formula  symmetry  case  measured  theory  remark  result
rutile HfO2(001)  -  film thickness 14.6 Å  bulk HfO2 (monoclinic, P21/c): smallest direct gap = 5.61 eV (powder, 300 K, diffuse reflectance)  HSE06@PBE  -  theoretical smallest direct gap 5.189 eV
HfTiO4(001)  #13  film thickness 5.1 Å  -  HSEsol  -  electron affinity 2.6 eV
K2PtCl4  P4/mmm  neutral K vacancy, 28-atom cell  -  HSE03  -  theoretical widest gap near the Fermi level 2.799 eV; theoretical gap between filled and empty levels 0.000 eV; net spin moment of the cell 1 μB; largest spin moment on one atom 0.154 μB
Cd2ZnS2Se  #156  As_S center (next to 3 Cd and 1 Zn), 12.5% As doping  -  PBE0  -  theoretical widest gap near the Fermi level 1.085 eV; theoretical gap between filled and empty levels 0.000 eV; largest spin moment on one atom 0.301 μB
PdPt3  Pm-3m  -  -  rSCAN  doubtful  density of states within about 0.4 eV of the Fermi level 1.495 states/eV per atom
Ta2GaC  -  (10-10) thin film, slab thickness of about 8 Å, indexed in the ordered cell, Ga atoms nearest the surface replaced with In  -  DFT-PBE  -  work function 4.2 eV
CoAl  #166  neutral V_Co center, periodic cell with 32 atoms  -  DFT-PBEsol  -  density of states within about 0.4 eV of the Fermi level 0.886 states/eV per atom; spin polarisation near the Fermi level -27.12 %; largest spin moment on one atom 0.792 μB
diamond cubic Si(111)  #227  film thickness: 15.7 Å, termination: H  -  DFT (LDA)  -  ionization potential 4.8 eV
gamma''-FeN(110)  -  film thickness 7.4 Å  -  DFT (LDA)  doubtful  theoretical band gap 0.0 eV
IrCu2Al3  Cmmm  neutral Ir vacancy, 24-atom cell  -  rSCAN  -  density of states within about 0.4 eV of the Fermi level 0.222 states/eV per atom
RuGe2  -  (111) thin film, thickness ≈ 14 Å, Ag substituted for the outermost Ge  -  DFT-PBE  -  density of states within about 0.2 eV of the Fermi level 0.455 states/eV per atom
InGaScAlO6  #146  -  -  DFT-PBE  -  density 5.344 g/cm³; mean distance to the nearest neighbour 1.984 Å; lattice constant a 5.221 Å; lattice constant c 13.92 Å; mean distance from Al to its 6 nearest neighbours 1.961 Å; mean distance from Sc to its 6 nearest neighbours 2.132 Å